DFT results

CdZnSSe [P3m1], -2.4% biaxial strain in the (0001) plane by SCAN0 -> calculated smallest direct gap 3.070 eV [experimental value: Cd0.5Zn0.5S0.5Se0.5 (wurtzite, P63mc): band gap 2.43 eV (film, 300 K, optical transmission)]
AlBaFSi [P4/nmm] by PET-MAD-S 1.6 (machine-learned potential) -> bulk modulus 52 GPa
beta-Sn [I41/amd], -0.5% uniaxial strain along [001] by PBEsol -> calculated band gap 0.0 eV [experimental value: unstrained Sn (I41/amd): band gap 0 eV (a metal, no gap)]
Pt2CoAl3 intermetallic [P4/mmm], +1.5% uniaxial strain along [110], other dimensions held by r2SCAN+SOC -> density of states within about 0.2 eV of the Fermi level 0.485 states/eV per atom, energy relative to the unstrained cell 2.914 meV/atom, uniaxial stress, positive in tension 4.505 GPa
HfNbGe2 (hafnium niobium germanide) [R-3m] by r2SCAN -> resistivity at 300 K 52 μΩ cm
CaS2 [Cmcm] by SevenNet-l3i5 (machine-learned potential) -> formation energy -1.3 eV/atom
BaSrTiSe4 [P21/m] by PBEsol -> volume 29 Å³/atom
AgBr (silver bromide) [F-43m] by r2SCAN -> volume 30 Å³/atom [experimental value: AgBr (Fm-3m): volume 24.04 Å³/atom (diffraction)]
BaS2 (barium sulfide) [Immm], +1.2% biaxial strain in the (010) plane by GAM -> energy relative to the unstrained cell 1.351 meV/atom, mean in-plane stress, positive in tension 0.603 GPa
Na5BiF8 (sodium bismuth fluoride) [C2/m], on the lattice of Ag5BiF8 by SOGGA11 -> calculated band gap 5.1 eV
AlO6Sb2Sc [R3m] by PBEsol -> bulk modulus 99 GPa
CrFeCoPb intermetallic [F-43m] by r2SCAN+rVV10 -> magnetic moment 1.3 μB/atom
Ag2O7Sb2 [C2/m] by PBEsol (remark: without LO-TO splitting) -> highest zone-center phonon 784 cm-1
CuAgV2O6 (copper silver vanadium oxide) [R3] by r2SCAN (remark: doubtful) -> hole mass (harmonic mean over directions) 3.317 m_e
LiZrSe2 (lithium zirconium selenide) [P-3m1], -0.75% uniaxial strain along [0001] by PBEsol -> lowest optical phonon at the zone centre (negative if imaginary) 146.5 cm⁻¹
AlCa2SiZn2 [P-6m2] by PBEsol -> density of states within about 0.2 eV of the Fermi level 0.468 states/eV per atom, shear modulus (Hill average) 37.95 GPa, Young's modulus (Hill average) 91.32 GPa, elastic constant C11 139.9 GPa, elastic constant C12 30.12 GPa, elastic constant C13 36.07 GPa